Al7 Co1 Li3 Ni3 in R3m | r2SCAN meta-GGA | ρph(300 K) along the best-conducting direction (r2SCAN): 8.07 μΩ-cm | resistivity ratio of the least conductive to the most conductive direction at the r2SCAN level: 2.09 | r2SCAN electron-phonon resistivity at 77 K in the Ziman approximation: 0.84 μΩ-cm | phonon-limited (1/ρ)(dρ/dT) at T = 300 K from r2SCAN: 0.415 % per K | Drude mean free time of electrons at 300 K from the r2SCAN functional: 19.9 fs | ħω_p (r²SCAN): 5.02 eV
Li1 Lu1 Pd2 in P4/mmm | r2SCAN meta-GGA | ρph(300 K) along the best-conducting direction (r2SCAN): 7.85 μΩ-cm | resistivity ratio of the least conductive to the most conductive direction at the r2SCAN level: 1.73 | r2SCAN electron-phonon resistivity at 77 K in the Ziman approximation: 2.07 μΩ-cm | phonon-limited (1/ρ)(dρ/dT) at T = 300 K from r2SCAN: 0.36 % per K | Drude transport lifetime τtr at T = 300 K: 26.1 fs | ħω_p (r²SCAN): 4.14 eV
Au1 Mg1 Sb1 in F-43m | r2SCAN meta-GGA | ρph(300 K) along the best-conducting direction (r2SCAN): 26.98 μΩ-cm | resistivity ratio of the least conductive to the most conductive direction at the r2SCAN level: 1 | r2SCAN electron-phonon resistivity at 77 K in the Ziman approximation: 5.14 μΩ-cm | phonon-limited (1/ρ)(dρ/dT) at T = 300 K from r2SCAN: 0.35 % per K | Drude mean free time of electrons at 300 K from the r2SCAN functional: 29.0 fs | ħω_p (r²SCAN): 2.50 eV
Al1 Ir2 Ta1 in I4/mmm | r2SCAN meta-GGA | ρph(300 K) along the best-conducting direction (r2SCAN): 13.80 μΩ-cm | resistivity ratio of the least conductive to the most conductive direction at the r2SCAN level: 3.15 | r2SCAN electron-phonon resistivity at 77 K in the Ziman approximation: 4.95 μΩ-cm | phonon-limited (1/ρ)(dρ/dT) at T = 300 K from r2SCAN: 0.351 % per K | Drude mean free time of electrons at 300 K from the r2SCAN functional: 13.6 fs | ħω_p (r²SCAN): 3.77 eV
Mo3SiP2 in P-62m | r2SCAN meta-GGA | ρph(300 K) along the best-conducting direction (r2SCAN): 13.33 μΩ-cm | resistivity ratio of the least conductive to the most conductive direction at the r2SCAN level: 1.97 | r2SCAN electron-phonon resistivity at 77 K in the Ziman approximation: 1.89 μΩ-cm | temperature coefficient of the phonon-limited resistivity at 300 K: 0.41 % per K | Drude mean free time of electrons at 300 K from the r2SCAN functional: 12.1 fs | ħω_p (r²SCAN): 4.51 eV
As1 Be2 Sc3 Si2 in R-3m | r2SCAN meta-GGA | ρph(300 K) along the best-conducting direction (r2SCAN): 14.58 μΩ-cm | resistivity ratio of the least conductive to the most conductive direction at the r2SCAN level: 2.53 | r2SCAN electron-phonon resistivity at 77 K in the Ziman approximation: 1.49 μΩ-cm | temperature coefficient of the phonon-limited resistivity at 300 K: 0.42 % per K | Drude mean free time of electrons at 300 K from the r2SCAN functional: 19.0 fs | ħω_p (r²SCAN): 3.76 eV
iridium ditelluride in P-3m1 | r2SCAN meta-GGA | ρph(300 K) along the best-conducting direction (r2SCAN): 37.63 μΩ-cm | resistivity ratio of the least conductive to the most conductive direction at the r2SCAN level: 2.08 | r2SCAN electron-phonon resistivity at 77 K in the Ziman approximation: 9.22 μΩ-cm | phonon-limited (1/ρ)(dρ/dT) at T = 300 K from r2SCAN: 0.346 % per K | Drude mean free time of electrons at 300 K from the r2SCAN functional: 4.8 fs | ħω_p (r²SCAN): 4.76 eV [expt.: plasma energy = 4.84 eV (roughly, in the basal plane, at 300 K, by optical reflectance, on a single crystal)]
Li2 Si1 Zn1 in P6_3/mmc | r2SCAN meta-GGA | ρph(300 K) along the best-conducting direction (r2SCAN): 15.97 μΩ-cm | resistivity ratio of the least conductive to the most conductive direction at the r2SCAN level: 4.64 | r2SCAN electron-phonon resistivity at 77 K in the Ziman approximation: 2.20 μΩ-cm | phonon-limited (1/ρ)(dρ/dT) at T = 300 K from r2SCAN: 0.41 % per K | Drude mean free time of electrons at 300 K from the r2SCAN functional: 25.9 fs | ħω_p (r²SCAN): 2.95 eV